{"formula": "Cd2ScIn5O10F2", "sg": "I2_12_12_1", "xc": "r²SCAN+rVV10", "magnetic moment [μB/atom]": 0.00}
{"formula": "Pt2CuAl", "sg": "P4/mmm", "xc": "DFT-r2SCAN", "magnetic moment [μB/atom]": 0.00}
{"formula": "CaGe", "sg": "I41/amd", "xc": "DFT-r2SCAN", "magnetic moment [μB/atom]": 0.00}
{"formula": "NaAlTe2", "sg": "R3", "xc": "r²SCAN+rVV10", "magnetic moment [μB/atom]": 0.00}
{"formula": "Co4(TeO6)(TeO3)", "sg": "P-3", "xc": "r²SCAN+U+rVV10", "remark": "the magnetic order is undecided", "magnetic moment [μB/atom]": 0.40}
{"formula": "CsHf2Te4", "sg": "P2/m", "xc": "r²SCAN+rVV10", "magnetic moment [μB/atom]": 0.00}
{"formula": "NaGdOs3Si3", "sg": "P4/nmm", "xc": "DFT-r2SCAN", "remark": "the magnetic order is undecided", "magnetic moment [μB/atom]": 0.88}
{"formula": "TiGeSe", "sg": "P4/nmm", "xc": "DFT-r2SCAN", "magnetic moment [μB/atom]": 0.00}
{"formula": "SrCa2GeS4", "sg": "P3m1", "xc": "DFT-r2SCAN", "magnetic moment [μB/atom]": 0.00}
{"formula": "Re2B3", "sg": "P-3m1", "xc": "DFT-PBEsol", "magnetic moment [μB/atom]": 0.00}
{"formula": "Ba4Zr3TiO12", "sg": "Im-3m", "xc": "r²SCAN+rVV10", "magnetic moment [μB/atom]": 0.00}
{"formula": "MgMnAl2", "sg": "P4/nmm", "xc": "DFT-r2SCAN", "magnetic moment [μB/atom]": 0.76}
{"formula": "MgCoCrO4", "sg": "P4122", "xc": "DFT-r2SCAN", "magnetic moment [μB/atom]": 0.00}
{"formula": "AgCd2InSe4", "sg": "I-42m", "xc": "HSEsol", "magnetic moment [μB/atom]": 0.00}
{"formula": "CoOs2Au2Al4", "sg": "I4/mmm", "xc": "DFT-r2SCAN", "magnetic moment [μB/atom]": 0.00}
{"formula": "A-site-ordered perovskite SrCu3Ti4O12", "xc": "r²SCAN+U", "magnetic moment [μB/atom]": 0.00}
{"formula": "Ba6CaI2F12", "sg": "P-6", "xc": "DFT-r2SCAN", "magnetic moment [μB/atom]": 0.00}
{"formula": "Tc3P", "sg": "I-4", "xc": "DFT-r2SCAN", "magnetic moment [μB/atom]": 0.00}
{"formula": "orthorhombic LiCuVO4", "xc": "r²SCAN+U", "magnetic moment [μB/atom]": 0.00, "expt.": "saturation moment per atom = 0.1643 μB (single crystal, in a saturating field, along c, 1.3 K, pulsed-field magnetisation)"}
{"formula": "Cd15Zn16HfSiTe31", "sg": "Cm", "xc": "DFT-r2SCAN", "magnetic moment [μB/atom]": 0.00}
{"formula": "Zr4Ti3Ge2C6", "sg": "P6_3/mmc", "xc": "DFT-PBEsol", "magnetic moment [μB/atom]": 0.00}
{"formula": "Mg4ON2", "sg": "Fd-3m", "xc": "r²SCAN+rVV10", "magnetic moment [μB/atom]": 0.00}
{"formula": "Tl2ZrS3", "sg": "P2_1/m", "xc": "r²SCAN+rVV10", "magnetic moment [μB/atom]": 0.00}
{"formula": "V2W3MoO17", "sg": "P-1", "xc": "DFT-r2SCAN", "magnetic moment [μB/atom]": 0.00}